Mg2Ti2KrF14 (space group P-1) by DFT-r2SCAN -> wavenumber of the most intense Raman band in the region above 50 cm⁻¹ 472 cm-1, Raman efficiency of the most intense line above 50 cm⁻¹ 213.3 10⁻⁹ per cm and steradian, total Raman dS/dΩ (non-LO modes with ω > 50 cm⁻¹) 449.1 10⁻⁹ per cm and steradian, area fraction of the strongest peak in the Raman spectrum 47 %, maximum zone-center phonon frequency without the nonanalytic correction 719 cm-1
ZrCuSiAs-type LaMnAsO (space group P4/nmm) by DFT-r2SCAN -> maximum local magnetic moment 3.91 μB, magnetisation μ0M 0.00 T, E(lowest non-FM order) − E(FM) -475 meV per magnetic atom [experiment: ordered moment 3.34 μB (ZrCuSiAs type, for Mn, neutron scattering)]
InBP2 (space group No. 122) by r2SCAN+rVV10 -> net magnetic moment μ 0.00 Bohr magnetons per atom
SrHo2PtO5 (space group No. 127) by DFT-r2SCAN -> formation energy -2.98 eV/atom
NaIrSe2 (space group No. 166), temperature: 300 by Boltzmann equation in PET-MAD, on a structure that the potential relaxed and DFT didn't -> coherence (tunnelling) conductivity normalised to total κL at 300 K (BTE, MLIP force constants) 2.11 %, relative contribution of four-phonon processes to the scattering of heat-carrying modes at 300 K, from the Boltzmann transport equation with a machine-learned potential 12.8 %, phonon MFP at 50% of cumulative κL at 300 K from the Boltzmann transport equation with an MLIP 20.1 nm, a-axis lattice thermal conductivity at 300 K (BTE, machine-learned potential) 6.78 W m-1 K-1, b-axis lattice thermal conductivity at 300 K (machine-learned interatomic potential, phonon BTE) 6.78 W m-1 K-1, lattice thermal conductivity κL in the c direction at 300 K from the phonon BTE with a machine learning interatomic potential 1.51 W m-1 K-1
Si16BC14N (space group No. 111), (001) surface by DFT-r2SCAN -> ionisation energy 5.40 eV
Ga3PTe3 (space group No. 7) by DFT-r2SCAN -> modulus of rigidity 29 GPa, tensile modulus 72 GPa
Ti4Nb3C2N5 (space group No. 166) by DFT-r2SCAN -> volume 10.2 Å³ per atom
CuPtO2 (space group No. 53), temperature: 300 by r2SCAN+U (remark: without scattering by spins) -> r2SCAN+U Boltzmann-transport lattice thermal conductivity κl along the highest-κ direction at 300 K 57.60 W m-1 K-1, average lattice thermal conductivity of the isotopically pure crystal at 300 K (BTE, r2SCAN+U) 52.71 W m-1 K-1, κL along a at 300 K (BTE, r2SCAN+U) 57.60 W m-1 K-1, κ_lat,b (300 K, BTE, r²SCAN+U) 42.18 W m-1 K-1, phonon thermal conductivity in the c direction at 300 K from the BTE with r2SCAN+U force constants 54.89 W m-1 K-1
Ac4AsS3 (space group No. 139) by r2SCAN, for the best-conducting or the mean polarisation -> lowest plasmon energy ħω_p (highest-conductivity or averaged polarization) 2.08 eV
B1 KH by DFT-r2SCAN -> theoretical lowest direct bandgap 3.88 eV
YVO4 (space group I41/amd) by DFT-r2SCAN -> volume 13.3 Å³ per atom [experiment: volume 13.28 Å³/atom (diffraction)]
Cu3In7 (space group No. 229) by DFT-r2SCAN -> plasma frequency anisotropy ωp,mid/ωp,max along the principal axes 1, fraction of incident solar radiation absorbed by a flat surface 17 %, luminous transmittance in daylight (200 nm film) 0.00 %, −ε1/ε2 at 555 nm 1.35, reflectivity R(λ = 555 nm) 81 %, reflectance difference between polarizations at 555 nm 0 points
Co6Al5Ge (space group No. 65) by DFT-r2SCAN -> maximum local magnetic moment 0.71 μB, magnetisation μ0M 0.00 T, Fermi-level spin polarization magnitude 0.00 %, E(lowest non-FM order) − E(FM) -26 meV per magnetic atom
Os11IrSi12 (space group P3) by r2SCAN, at 300 K with vibrations -> phonon-corrected volume V at 300 K from the r2SCAN meta-GGA 13.56 Å³ per atom
Ta9WGa6C2 (space group P312) by DFT-r2SCAN -> mass density 13.91 g cm⁻³, E_compound − E_competing phases -2 meV per atom, cohesive energy per atom 6.65 eV/atom, density of states at the Fermi energy 0.28 per eV per atom